NaInGeF₆ [F-43m] by PBEsol → volume 15.7 Å³/atom
Ni2B [I4/mcm], -1% biaxial strain in the (110) plane by PBE → volume 8.7 Å³/atom; vs experiment: unstrained Ni2B (I4/mcm): volume 8.82 Å³/atom (diffraction)
rhombohedral potassium metaniobate [R3m], under biaxial strain of +2% in the (0001) plane by SCAN → electron effective mass 1.07 mₑ
ordered InP₀.₅Sb₀.₅ [P3m1], uniaxially strained by +1.5% along [0001] by LDA → lowest zone-center optical phonon frequency (negative if imaginary) 37.11 cm⁻¹
2H-zinc monoselenide, under biaxial strain of +2% in the (0001) plane by PET-MAD-S 1.6 (machine-learned potential) → energy relative to the unstrained structure 6.779 meV atom⁻¹, average of the two in-plane principal stresses (tension taken as positive) 2.337 GPa
NaMgPt4 [P-6] by SevenNet-0 (machine-learned potential) (remark: without LO-TO splitting) → ω_max(Γ) 263 cm⁻¹
SrLa₄HgSe₈ (strontium lanthanum mercury selenide) [I-4] by PBE+D3(BJ) → E_form -1.87 eV per atom
Ga4As3P [Cm], -1% biaxial strain in the (001) plane by PBE+D3+SOC → reciprocal of the direction-averaged inverse hole effective mass 0.138 mₑ
Hf₃Sn₃N₈ (hafnium tin nitride) [R-3m], under biaxial strain of +1% in the (11-20) plane by PBEsol → energy relative to the unstrained structure 3.050 meV atom⁻¹, average of the two in-plane principal stresses (tension taken as positive) 3.808 GPa
intermetallic Ni₃Zn [Pm-3m] by optB88-vdW → volume 11.4 Å³/atom
SrCaTiMnO₆ [Pmmm] by PBEsol → maximum spin magnetic moment on a single atom 2.569 μB
Li₂V₄O₁₁ (lithium vanadium oxide) [C2/m] by PBE+U → volume 11.8 Å³/atom
Sc2Si2O7 [P21/m], on the lattice of Y2Si2O7 by r2SCAN (remark: without LO-TO splitting) → ω_max(Γ) 991 cm⁻¹
GaAl₂PAs₂ [I-4m2] by PBE → E_form -0.48 eV per atom
ordered Ta₀.₆Nb₀.₄C [C2/m], under biaxial strain of -2.4% in the (001) plane by PBE → unit-cell parameter a 10.27 Å, lattice parameter b 3.090 Å, c 7.838 Å, density 12.06 g/cm^3, mean distance to the closest neighbouring atom 2.195 Å, shortest center-to-vertex distance in the C coordination polyhedron 2.191 Å
InGaAlP₃ (indium gallium aluminum phosphide) [P3m1] by PET-MAD-S 1.6 (machine-learned potential) (remark: without LO-TO splitting) → ω_max(Γ) 433 cm⁻¹
Ba₂ZrTiO₆ (barium zirconium titanium oxide) [P4/mmm], uniaxially strained by -2% along [001] by r2SCAN → mean lateral strain ε_lat 0.481 %
ordered W₀.₂₅Mo₀.₇₅S₂ [Pm] by PBE+D3(BJ) → N(E) within ~0.4 eV of EF 0.324 states/eV per atom
Mn3Co3Sn2 [P4mm], +0.75% uniaxial strain along [100] by PBEsol (remark: not the ground state) → volume 13.2 Å³/atom
FeNiSi₄ (iron nickel silicide) [R-3m] by MACE-MPA-0 (machine-learned potential) → volume 13.3 Å³/atom
intermetallic Ti₃TaCo₁₂ [R-3m], under biaxial strain of +1.2% in the (0001) plane by LDA → unit-cell parameter a 5.017 Å, c 24.11 Å, density 9.780 g/cm^3, mean distance to the closest neighbouring atom 2.466 Å, shortest center-to-vertex distance in the Ti coordination polyhedron 2.455 Å, longest Ti–neighbour distance in the first coordination sphere 2.509 Å
ordered Hf₀.₅Ti₀.₅Si [P2₁/m], uniaxially strained by -2.4% along [100] by optB88-vdW → calculated band gap 0.00 eV
NaScI4, sheet by RPBE → electron affinity 4.48 eV
La₂MnCoSi₂ (lanthanum manganese cobalt silicide) [P-4m2] by LDA → N(E) within ~0.2 eV of EF 0.987 states/eV per atom, maximum spin magnetic moment on a single atom 0.000 μB